Calculated properties

HSEsol run on thortveitite-type In2Ge2O7, -2.4% uniaxial strain along [001] finished: calculated smallest valence-to-conduction band gap at the same k-point = 3.719 eV; vs expt.: unstrained In2Ge2O7 (C2/m): band gap 4.43 eV
optB88-vdW run on MoSSe [P63mc] finished: calculated E_gap = 0.8 eV; vs expt.: MoSSe (Janus 1H monolayer, P3m1): optical gap 1.75 eV (monolayer, 77 K, photoluminescence)
PBE run on Mn3Zn9Si [P63/mmc] finished: cell parameter a = 7.739 Å, length of lattice vector c = 7.226 Å
PET-OMat-S+D3(BJ) (machine-learned potential) run on CdMnZnS3 [Imm2, orthorhombic], +0.75% biaxial strain in the (001) plane finished: average volume per atom = 22 Å^3/atom
r2SCAN run on tetragonal SrSnO3 [I4/mcm], -3% biaxial strain in the (100) plane finished: reciprocal of the direction-averaged inverse hole effective mass = 1.629 m_0, E(ε) − E(0) = 26.57 meV per atom, mean in-plane stress (negative in compression) = -10.89 GPa
vdW-DF-cx run on RuCoSi4 [R-3m, rhombohedral] finished: density of states within about 0.2 eV of the Fermi energy = 0.345 states/eV per atom
PET-OMAD-S (machine-learned potential) run on alpha-WB, -4.5% uniaxial strain along [001] finished: average volume per atom = 10 Å^3/atom; vs expt.: unstrained WB (I41/amd): volume 10.27 Å³/atom (diffraction)
PBE+U run on Hg2Fe2OF6 [Fd-3m, cubic] finished: cell parameter a = 10.72 Å